Computed values

RaMg2S2O in Immm, orthorhombic; hybrid DFT (HSE06); calculated minimum direct band gap 3.229 eV
beta-cristobalite AlPO4 in F-43m, cubic; r2SCAN-L; calculated minimum direct band gap 5.638 eV
ordered HgGeP1.5Sb0.5 in C2, monoclinic; HSEsol; calculated minimum direct band gap 0.445 eV; mh* (harmonic average over directions) 0.079 m_e
BaSr5SSe3Te2 in Cm, monoclinic, -2.4% [100] uniaxial strain, lateral dimensions fixed; DFT (r2SCAN); calculated minimum direct band gap 2.315 eV
Sn2GeSTe2 in P3m1, trigonal, under an applied pressure of 4 GPa; HSEsol; calculated minimum direct band gap 0.279 eV
hexagonal Y2O2S in P-3m1, trigonal; hybrid DFT (HSE06); calculated minimum direct band gap 4.409 eV
Rb2SrCdCl6 in Fm-3m, cubic, fixed Cs2SrCdCl6 cell; hybrid DFT (HSE06); calculated minimum direct band gap 5.519 eV
Rb2AuCuSe2 in C2/m, monoclinic, uniaxially strained by -1% along [001]; DFT (r2SCAN); calculated minimum direct band gap 1.711 eV
MgCN2 in R-3m, rhombohedral, uniaxially strained by +2% along [0001]; DD-r2SCANH; calculated minimum direct band gap 7.366 eV
La4Se3O4 in Amm2, -0.8% biaxial strain in the (010) plane; hybrid DFT (HSE06); calculated minimum direct band gap 2.019 eV [experimental value: unstrained La4Se3O4 (Amm2): band gap = 1.89 eV (diffuse reflectance)]
ordered Mg0.2Zn0.8S0.8Se0.2 in R3m, rhombohedral, +2% (0001) biaxial strain; LC-ωPBE; calculated minimum direct band gap 7.551 eV
PbYAgS2Se in Cmcm, orthorhombic; hybrid DFT (HSE06); calculated minimum direct band gap 2.322 eV
YGaSe3 in R3m, rhombohedral, fixed YInSe3 cell; SCAN0; calculated minimum direct band gap 1.655 eV
Rb2KInI4 in P2/m, monoclinic; DFT (r2SCAN); calculated minimum direct band gap 3.339 eV
NaCa2TaO5 in Immm, orthorhombic; DFT (r2SCAN); calculated minimum direct band gap 3.801 eV
BaSrCdTeO6 in Cm, monoclinic, fixed BaSrZnTeO6 cell; hybrid DFT (HSE06); calculated minimum direct band gap 3.887 eV
ordered In0.2Ga0.6Al0.2Sb in R3m, rhombohedral; HISS+SOC; calculated minimum direct band gap 0.455 eV
RbNbSe3 in Cmc21, orthorhombic, +2% (001) biaxial strain; hybrid DFT (HSE06); calculated minimum direct band gap 0.572 eV; strain energy 2.296 meV/atom; average in-plane normal stress (+ tensile, − compressive) 0.581 GPa
NaCl-type GaN; DSH; calculated minimum direct band gap 4.303 eV [experimental value: GaN (wurtzite, P63mc): band gap = 3.44 eV (300 K)]
ScCa2BiO6 in R3, rhombohedral, +1.12% shear, axes [0001] and [11-20]; TASK; calculated minimum direct band gap 3.243 eV
Zn3Se2Te in Imm2, orthorhombic, -1.5% (001) biaxial strain; DFT (PBEsol); calculated minimum direct band gap 0.979 eV
TlPF6 in R-3m, rhombohedral, +0.8% (0001) biaxial strain; hybrid DFT (HSE06); calculated minimum direct band gap 7.441 eV
Zn2PbO4 in Fd-3m, on the lattice of Ni2PbO4; hybrid DFT (HSE06); calculated minimum direct band gap 1.192 eV
ordered CdS0.75Te0.25 in Cm, monoclinic, uniaxially strained by -0.5% along [100]; N12; calculated minimum direct band gap 0.591 eV